DFT results

formula  symmetry  system  measured  theory  computed band gap [eV]
orthorhombic Ru3NiRh2Al6  Cmmm  -  -  TPSS  0.00
NbSn3S4Se4  -  sheet  -  revPBE  0.00
monoclinic HfSnS2Se2  P2/m  -  -  DFT-HSE06  0.00
MnBi2S4  -  two-dimensional (2D) nanosheet  -  HSEsol  1.70
cubic GeTiO3  -  -  -  DFT-HSE06  3.18
monoclinic Pb3Ge8C  Pm  -  -  PBE+D3  0.00
orthorhombic selenious anhydride  Pmc21  +2% biaxial strain in the (001) plane  -  r²SCAN+rVV10  3.68
orthorhombic carborundum  Imm2  -1.5% biaxial strain in the (001) plane  unstrained SiC (8-layer polytype, P63mc): band gap = 2.8 eV (optical)  HSE06@PBE  0.89
tetragonal Bi2OTe2  P4/nmm  on the lattice of Bi2OSe2  -  HSE06@PBE  0.62
monoclinic YSc2GaN4  C2/m  on the lattice of YSc2InN4  -  DFT-PBEsol  0.53
tetragonal TiNbN2  P4/mmm  -  -  LAK  0.00
rhombohedral lithium metaniobate  R3c  +1.5% biaxial strain in the (0001) plane  unstrained LiNbO3 (R3c): band gap = 4.0 eV (approximate)  WC  3.48
trigonal ordered Mg0.5Zn0.5Te  P3m1  -  -  DFT-HSE06  2.15
orthorhombic YGaAlN3  Imm2  on the lattice of YScAlN3  -  DFT-PBE  1.05
Mg2AsBr  R3m  -  -  PBE+D3(BJ)  0.16
orthorhombic NbMo3  Cmmm  -  -  DFT-PBEsol  0.00
tetragonal ordered ZrGe0.5Si0.5O4  I-4  -2% biaxial strain in the (001) plane  -  DFT-PBE  4.09
rhombohedral CrMn3Ge4  R3  -2.4% uniaxial strain along [0001]  -  DFT-PBEsol  0.00
orthorhombic Sr3PbF8  Cmmm  on the lattice of Ca3PbF8  -  PBE+D3  5.14
orthorhombic AuMn2VO4  Pmmm  -  -  DFT-r2SCAN  0.00
W2NbS5Se  -  two-dimensional (2D) nanosheet  -  GFN1-xTB (tight binding)  0.00
hexagonal LiYTa  P63/mmc  -  -  LDA+U  0.00
rhombohedral TlSbPBr  R3m  -  -  DFT-PBEsol  0.00
monoclinic ScInGaBN4  P2/m  -  -  DFT-r2SCAN  1.78
hexagonal CaCuP  P63/mmc  -  CaCuP (hexagonal, planar Cu-P sheets, P63/mmc): band gap = 0.9 eV (film, optical transmission and reflection)  DFT-PBEsol  0.00
ZrSSe  -  two-dimensional (2D) nanosheet  -  HSE06@PBE  1.72
cadmium(II) selenide  -  two-dimensional (2D) nanosheet  -  HSE06@PBE  1.03
orthorhombic Na2Ge2Se5  Cmcm  -1.6% uniaxial strain along [010]  -  DFT-PBE  1.58
monoclinic Ag3Au2InSn2  Pm  -0.8% uniaxial strain along [001]  -  DFT-PBEsol  0.00
M'-yttrium orthotantalate  P2/c  -  optical gap = 5.1 eV (at an unstated temperature, from absorption and luminescence, on a powder)  HSE06@PBE  5.97
trigonal PbZnI4  P3m1  on the lattice of PbCdI4  -  PBE0@PBE  2.92
cubic ordered PbHf0.5Ti0.5O3  Fm-3m  +2% biaxial strain in the (001) plane  -  mBJ  3.06